Simulation summary

Formula & Symmetry & System & measured & Theory & Remark & Result \\
\hline
SmNiCu4Al7 & Imm2, orthorhombic & - & - & DFT (PBE) & 4f levels left out & calculated lowest unoccupied minus highest occupied band energy on the Brillouin-zone sampling grid (can exceed the band gap, 0 if smaller than 0.1 eV) 0.00 eV \\
PbFeO2 & P4/mmm, tetragonal & - & - & PET-OMat-S (machine-learned potential) & - & c44 28.02 GPa \\
PtTaVS6 & - & sheet & - & WC & - & mean density of states in a window of roughly ±0.2 eV centred on EF 0.536 states/eV per atom; spin polarization around the Fermi energy 98.05 %; maximum atom-resolved spin moment 1.400 μ_B \\
GaAl3B2As6 & Cm & -1% biaxial strain in the (001) plane & - & PET-OMat-S (machine-learned potential) & - & total energy per atom referenced to zero strain 1.942 meV per atom; mean biaxial stress (tension positive) -1.597 GPa \\
MnFe2Pt4Ni5 & P4mm, tetragonal & uniaxially strained by -3% along [001] & - & DFT (PBEsol) & - & V/N 12.4 Å³/atom \\
Co3Cu3Al2 & R-3m & - & - & PET-OMat-S (machine-learned potential) & - & wavenumber of the lowest-lying optical phonon at the Brillouin zone centre (negative if imaginary) 113.5 cm⁻¹ \\
LiPdVF6 & P-31c, trigonal & - & - & PBE+U & - & net magnetization 0.00 Bohr magnetons per atom \\
PtPdSn8 & C222, orthorhombic & uniaxially strained by +2% along [100] & - & DFT (PBEsol) & - & longest Sn bond length in the first coordination shell 2.810 Å; mean strain normal to the load axis -0.599 % \\
GeSi2 & P-3m1, trigonal & ε_biax = -3.6% in the (0001) plane & - & DFT (PBEsol) & - & total energy per atom referenced to zero strain 36.15 meV per atom; mean biaxial stress (tension positive) -7.792 GPa \\
YSc2InN4 & P2/m, monoclinic & +3.6% biaxial (001) strain at constant perpendicular cell length & - & r2SCAN meta-GGA & - & average electron effective mass 0.35 m₀ \\
Mo3Mn3IrPt & Pm, monoclinic & - & - & DFT (PBEsol) & doubtful: it includes the strain energy of another functional's geometry & formation energy -0.08 eV per atom \\
AgCrSe2 & R3m, rhombohedral & - & volume = 20.66 Å³/atom (4 K, diffraction) & PET-OMat-S (machine-learned potential) & - & V/N 21.6 Å³/atom \\
Li3Fe3NiO8 & R-3m & - & - & HSE06 hybrid DFT & - & net magnetization 1.00 Bohr magnetons per atom \\
Nb2Zr3Al & R32 & - & - & DFT (PBEsol) & - & V/N 19.5 Å³/atom \\
BaCaTi2O6 & Imm2, orthorhombic & uniaxially strained by -2% along [100] & - & AM05 & - & calculated lowest direct bandgap 2.345 eV \\
Si3C & R3m, rhombohedral & - & - & DFT (PBEsol) & - & V/N 14.2 Å³/atom \\
orthorhombic MgSiN2 & Pna2_1, orthorhombic & ε_biax = +1.6% in the (001) plane & - & DFT (PBE) & - & longest Mg bond length in the first coordination shell 2.159 Å; perpendicular strain ε⊥ along the (001) normal -0.907 % \\
ordered Sn0.375Si0.625 & P-43m, cubic & - & - & DFT (PBEsol) & - & calculated bandgap 0.41 eV \\
TiTaRu2 & P4/mmm, tetragonal & ε_biax = -1% in the (001) plane & - & PET-MAD-S 1.6 (machine-learned potential) & - & total energy per atom referenced to zero strain 2.205 meV per atom; mean biaxial stress (tension positive) -2.204 GPa \\
CdZn5S4Se2 & P3m1, trigonal & +1.6% strain along the [1-100] axis, no transverse cell relaxation & - & DFT (PBE) & - & hole conductivity effective mass (directional harmonic mean) 0.339 m₀; total energy per atom referenced to zero strain 1.429 meV per atom; uniaxial normal stress (compression negative) 1.520 GPa \\
wurtzite GaN & P6_3mc, hexagonal & ε_biax = +2% in the (0001) plane & - & DFT (PBEsol) & - & wavenumber of the lowest-lying optical phonon at the Brillouin zone centre (negative if imaginary) 140.1 cm⁻¹ \\
Sr2ZrSnO6 & Fm-3m, cubic & - & - & r2SCAN meta-GGA & - & energy per atom referenced to the P4/mbm structure 15.79 meV per atom \\
LiMn2Te4 & Fd-3m, cubic & FM & - & DFT-LDA & doubtful: it includes the strain energy of another functional's geometry & formation energy -0.13 eV per atom \\
PbGeSi4N8 & Pm, monoclinic & - & - & DFT (PBEsol) & - & average electron effective mass 0.51 m₀ \\